compound  symmetry  experimental value  theory  result
H2O2Pb  #43  H2O2Pb (phase not stated): formation enthalpy -515.9 kJ/mol, or -1.069 eV/atom (298 K)  PBE  formation energy per atom -1.02 eV atom⁻¹
lithium ruthenium rhodium silicide Li5Ru4Rh6Si5  #139  -  PBE  calculated bandgap 0.00 eV
manganese cobalt antimonide Mn3Co3Sb2  #166  -  r²SCAN  magnetic moment per atom 1.78 μB per atom
K2Ni2O9Se3  #160  -  r²SCAN  calculated direct band gap 2.80 eV
cesium barium rhodium hydride CsBaRhH6  #216  -  r²SCAN  formation energy per atom -0.52 eV atom⁻¹
Re2Co21B6  Fm-3m  -  PBEsol  PBEsol orientation-averaged coefficient of linear thermal expansion α at 300 K in the full quasiharmonic approximation 8.0 ×10⁻⁶ K⁻¹; fraction of the positive thermal expansion canceled by negative-Grüneisen modes at 300 K (PBEsol) 0.0 %
potassium lead oxide KPbO2  #166  KPbO2 (P-1): volume 17.58 Å³/atom (diffraction)  r²SCAN+rVV10  V/N 16.8 Å³ per atom
magnesium aluminum selenide Mg2Al2Se5  #164  -  r²SCAN+rVV10  magnetic moment per atom 0.00 μB per atom
barium calcium fluoride BaCa2F6  #164  -  HSE06  calculated bandgap 8.78 eV
titanium aluminum boride Ti2AlB6  #166  -  PBE  magnetic moment per atom 0.00 μB per atom
cesium palladium bromide Cs2PdBr4  #123  -  the RPA on the volume (on PBEsol's orbitals)  equilibrium volume V0 within the random phase approximation (RPA) 40.86 Å³ per atom
cesium oxide Cs2O  #62  -  HSE06, on r²SCAN+rVV10's cells  HSE06 bandgap pressure coefficient dE_g/dP 370.0 meV per GPa
aluminum oxide Al2O3  #36  Al2O3 (α, R-3c): band gap 8.8 eV (300 K)  r²SCAN  calculated direct band gap 4.97 eV
lanthanum gallium iodide La3GaI4  #71  -  rev-vdW-DF2  V/N 38.3 Å³ per atom
KY(SO4)2  C2  -  PBEsol  V/N 14.2 Å³ per atom
TlPO2F2  P-1  -  rev-vdW-DF2  formation energy per atom -2.19 eV atom⁻¹
BLaMnO4  #62  -  r²SCAN  ρ 5.24 g/cm^3; formation energy ΔEcp relative to the most competing phases 71 meV per atom; atomization energy per atom 6.39 eV atom⁻¹
scandium niobium oxide ScNbO4  #125  -  r²SCAN  V/N 10.8 Å³ per atom
rubidium molybdenum bromide RbMoBr3  #15  -  r²SCAN+U+rVV10  largest site-resolved magnetic moment 2.94 Bohr magnetons; μ_0M_s 0.00 T; magnetic energy difference ΔE = E_other − EFM (lowest-energy other order) -47 meV per magnetic atom
rubidium copper cobalt fluoride RbCuCoF7  #2  -  r²SCAN+U  V/N 13.5 Å³ per atom
LuO4Sb  #65  -  PBE  V/N 13.3 Å³ per atom
rubidium chloride Rb3Cl2  #166  -  r²SCAN+rVV10, harmonic  minimum optical phonon frequency at q = 0 (r2SCAN, imaginary given as negative) 35 cm-1; largest vibrational wavenumber at the Brillouin-zone centre (r2SCAN, LO shift omitted) 153 cm-1; lowest cell-doubling phonon frequency (r2SCAN, negative if imaginary) 7 cm-1; r2SCAN imaginary soft-mode frequency (most negative value, 0 if none) 0 cm-1; ω_max (r2SCAN) 153 cm-1; phonon DOS centroid (r2SCAN) 82 cm-1
indium aluminum oxide InAlO3  #161  -  PBE  V/N 10.5 Å³ per atom
lutetium silver selenide LuAgSe2  #160  -  r²SCAN  magnetic moment per atom 0.00 μB per atom
Ca4SeS3  Pm-3m  -  r²SCAN+rVV10  formation energy per atom -2.44 eV atom⁻¹
Ti-Fe-Co-Al compound TiFeCo3Al3  #160  -  PBE  V/N 11.9 Å³ per atom
AsH3  #146  -  rev-vdW-DF2  lattice energy UL 17.3 kJ/mol
La-Pt-Sn compound La2Pt2Sn  #127  -  PBE  magnetic moment per atom 0.00 μB per atom
iron cobalt silicide FeCo2Si2  #139  -  PBE  V/N 12.6 Å³ per atom
copper mercury gallium telluride CuHg2GaTe4  #121  -  r²SCAN  calculated bandgap 0.00 eV
Nd(OH)3·H2O  #11  -  r²SCAN+rVV10  V/N 9.0 Å³ per atom
LiCo2O3  Immm  -  r²SCAN  largest site-resolved magnetic moment 2.71 Bohr magnetons; μ_0M_s 0.00 T; magnitude of the spin polarization at the Fermi level 0.0 %; magnetic energy difference ΔE = E_other − EFM (lowest-energy other order) -137 meV per magnetic atom